Calculated properties

| formula | space group | experiment | theory | mean atomic volume [Å^3/atom] |
|---|---|---|---|---|
| Ni5Si2 | Cccm | - | r2SCAN | 11 |
| Fe6CoGe | R3m | - | r2SCAN | 12 |
| SrPbLa8Si6O26 | P3 | - | r2SCAN | 14 |
| NiSi3P4 | I-42m | volume = 17.22 Å³/atom (diffraction) | r2SCAN+rVV10 | 17 |
| Ca6GeO8 | Fm-3m | - | HSE06 | 14 |
| Zr35Ti36IrAl36 | R-3m | - | r2SCAN | 18 |
| ScPd5 | P6/mmm | - | r2SCAN | 17 |
| Nb36OsSi23 | Pmm2 | - | r2SCAN | 16 |
| Sc3PN | Cmcm | - | r2SCAN+rVV10 | 16 |
| Ti3MoC3 | Cmcm | - | PBEsol | 11 |
| Sr2YO3 | Immm | - | r2SCAN | 16 |
| Pd5Ga3 | Pbam | volume = 14.35 Å³/atom (diffraction) | r2SCAN | 15 |